Calculated properties

KFeBr3 (space group Pnma) | r2SCAN+U+rVV10 | formation energy from the elements: -1.32 eV atom⁻¹
tetragonal rubidium palladium iodide Rb2PdI4 (space group P4/mmm) | r2SCAN+rVV10 | D_calc: 4.24 g/cm³ | decomposition energy (negative if stable): 20 meV/atom | crystal binding energy relative to isolated atoms: 2.78 eV atom⁻¹
SrCrHO2 (space group P4/mmm) | r2SCAN | D_calc: 5.23 g/cm³ | crystal binding energy relative to isolated atoms: 4.80 eV atom⁻¹
Li4WO5 (space group P-1) | HSE06 | computed band-gap energy: 5.09 eV; vs measured: optical gap = 4.12 eV (powder, absorption onset in UV-Vis diffuse reflectance)
orthorhombic cesium lithium vanadium oxide Cs2LiVO4 (space group Cmc21) | DD-r2SCANH with spin-orbit coupling | computed band-gap energy: 7.52 eV; vs measured: optical gap = 3.7 eV (at an unstated temperature, by diffuse reflectance, on a polycrystalline sample)
L-SbOF | r2SCAN | formation energy from the elements: -1.88 eV atom⁻¹
BaAu2F4 (space group P4/mmm) | r2SCAN+rVV10 | formation energy from the elements: -2.21 eV atom⁻¹
rhombohedral Ni4TeSe3S4 (space group R3) | r2SCAN | formation energy from the elements: -0.32 eV atom⁻¹